First-principles data

A Co_Ir center in Hf2MnIr in P4/mmm, no. 123 (1 in every 8 substituted) was studied in r2SCAN+rVV10, where its mean density of states in a window of roughly ±0.4 eV centred on EF equals 0.380 states/eV per atom, its spin polarization around the Fermi energy equals 11.59 %, its net μ_spin per cell equals 1.009 μ_B and its largest local spin magnetic moment μ_spin equals 1.497 μ_B.
A B_N center (next to 1 Mo and 5 W) in ZrW2MoN2 in P4mm, no. 99 (with 25% boron) was studied in DFT-PBEsol, where its mean density of states in a window of roughly ±0.4 eV centred on EF equals 0.655 states/eV per atom.
Within DFT-PBEsol, a W_Ti center in ScTiO in P4/nmm, no. 129 (1 in every 8 substituted) is found to have a mean density of states in a window of roughly ±0.4 eV centred on EF of 0.779 states/eV per atom.
K substituting for Sr (next to 5 F and 4 O) in Sr2MnO3F in P4/nmm (25% K) was studied in r2SCAN+SOC (remark: not the ground state), where its mean density of states in a window of roughly ±0.4 eV centred on EF equals 0.115 states/eV per atom, its net μ_spin per cell equals 6.998 μ_B, its largest local spin magnetic moment μ_spin equals 3.397 μ_B and its maximum absolute m_orb over all atomic sites equals 0.014 μ_B.
Within DFT-HSE06, a Sn_Co center in Co2FeAl in Fm-3m, no. 225 (1 in every 16 substituted) is found to have a mean density of states in a window of roughly ±0.4 eV centred on EF of 0.147 states/eV per atom, a spin polarization around the Fermi energy of 57.25 %, a net μ_spin per cell of 45 μ_B and a largest local spin magnetic moment μ_spin of 3.285 μ_B.
Experiment gives MnNi3 (Pm-3m) an ordered moment of 3.5 μB (for Mn, roughly). Within DFT-PBEsol, L12 MnNi3 in Pm-3m, no. 221 is found to have a mean density of states in a window of roughly ±0.4 eV centred on EF of 1.131 states/eV per atom, a spin polarization around the Fermi energy of 19.03 % and a largest local spin magnetic moment μ_spin of 3.050 μ_B.
A v_Ca^× center (13-fold site) in Ca3Mg2Ag in P4/mmm, no. 123 (supercell of 24 atoms) was studied in DFT-PBEsol, where its mean density of states in a window of roughly ±0.4 eV centred on EF equals 0.765 states/eV per atom.
A v_Al^× center (4-fold site) in ScNi2Al3 in P63/mmc, no. 194 (supercell of 48 atoms) was studied in vdW-DF-cx, where its mean density of states in a window of roughly ±0.4 eV centred on EF equals 0.420 states/eV per atom.